Calculations on MgCd2Te3 in Cc with HSE06 yield a calculated band gap of 2.08 eV. Calculations on Ba₂YAlTe₅ in Cmc2₁ with HSE06 yield a calculated band gap of 1.81 eV. Calculations on Fe₇Ti₃O₁₅ in P1̄ with r2SCAN+U yield a calculated band gap of 1.39 eV. Calculations on Cu₂InAlO₄ in P3̄m1 with HSE06 yield a calculated band gap of 2.11 eV. Calculations on BaTe₃O₇ in P2₁/c with HSE06 yield a calculated band gap of 4.51 eV. With HSE06, we obtain for CdSnGeAsP in P1 (remark: without spin-orbit coupling) a calculated band gap of 0.06 eV. As measured, Sm4O4Se3 (Amm2) has a band gap of 1.9 eV (diffuse reflectance). With HSE06, we obtain for Sm₄O₄Se₃ in Amm2 (remark: 4f levels left out) a calculated band gap of 2.13 eV. Calculations on La₂N₂S in C2/c with HSE06 yield a calculated band gap of 1.26 eV. As measured, GaSb0.75As0.25 (alloy, F-43m) has a band gap of 0.68 eV (polycrystal, 300 K, optical). Calculations on ordered GaSb₀.₇₅As₀.₂₅ in R3m with r2SCAN+rVV10 yield a calculated band gap of 0.00 eV. With r2SCANh, we obtain for BeZnGe₂As₄ in I4̄ a calculated band gap of 1.39 eV. Measurements on Ti3Au (Pm-3n) find a band gap of 0 eV (A15, a metal, no gap). With r2SCAN+rVV10, we obtain for β-Ti₃Au in Pm3̄n a calculated band gap of 0.00 eV. With DD-r2SCANH with spin-orbit coupling, we obtain for AcAgSe₂ in P2₁/c a calculated band gap of 1.99 eV. Calculations on RaSi₂O₅ in C2/c with HSE06 yield a calculated band gap of 6.26 eV. With an optimally tuned hybrid, we obtain for SiC4N4H10 in P21 a calculated band gap of 9.32 eV. Calculations on Zn₂SnSe₄ in I4̄2m with DD-RSH-CAM with spin-orbit coupling yield a calculated band gap of 2.21 eV. With HSE06, we obtain for Sr₆YGa(BO₃)₆ in R3̄ a calculated band gap of 6.46 eV.